Sc$_{2}$Te$_{3}$ in Fddd by HSE06 -> calculated band-gap energy 0.60 eV
C6H14F4HfN2O2 in C2/c by r2SCAN+rVV10 -> volume per atom 9.1 A^3/atom [experiment: volume 9.73 Å³/atom (100 K, diffraction)]
Ni$_{2}$Zn$_{3}$ in R$\bar{3}$m by r²SCAN -> real part of the dielectric constant at a wavelength of 633 nm -4.3, imaginary part of the dielectric constant at a wavelength of 633 nm 14
Sn$_{2}$TbZn in P4/nmm by r²SCAN -> electronic density of states at the Fermi level N(E$_{F}$) 0.38 per eV per atom
Sr8RhPdAu2 in P2/m by r²SCAN -> elastic constant C$_{44}$ 13.2 GPa, elastic constant C$_{55}$ 15.5 GPa, elastic constant C$_{66}$ 9.0 GPa, elastic constant C$_{15}$ -0.4 GPa, elastic constant C$_{25}$ 0.3 GPa, elastic constant C$_{35}$ 1.6 GPa
Ir$_{3}$La$_{2}$P$_{4}$Ru in P$\bar{4}$m2, 193Ir Mössbauer parameters by r²SCAN -> mean isomer shift δ with respect to metallic iridium 0.12 mm/s
Cu$_{4}$Ga$_{4}$La$_{3}$ in Immm by r²SCAN -> Fermi-level DOS projected onto La 5d orbitals (per eV per La atom) 1.12, Fermi-level DOS projected onto La 4f orbitals (per eV per La atom) 0.12, Fermi-level DOS projected onto Cu 3d orbitals (per eV per Cu atom) 0.14, Fermi-level DOS projected onto Ga 4s orbitals (per eV per Ga atom) 0.030, Fermi-level DOS projected onto Ga 4p orbitals (per eV per Ga atom) 0.78
Pd$_{2}$YZr in P4/mmm by r²SCAN -> volume per atom 20.2 A^3/atom
GeI3Cl in Pmn21 by r2SCAN+rVV10 -> occupied Cl 3p band center relative to the valence band maximum -2.82 eV
BaSeTe in Imm2 by r2SCAN+rVV10 -> electronic density of states at the Fermi level N(E$_{F}$) 0.19 per eV per atom
I$_{4}$TlY in C2/m by r2SCAN+rVV10 -> hole density-of-states effective mass 0.89 m0, effective density of states in the valence band at 300 K 2.1e+19 cm^-3, energy spacing of the two uppermost valence bands 0.49 eV
HgPd$_{5}$Se in P4/mmm by r²SCAN -> imaginary part of the dielectric constant due to interband transitions at 3 eV 11, imaginary part of the dielectric constant due to interband transitions at 5 eV 5.1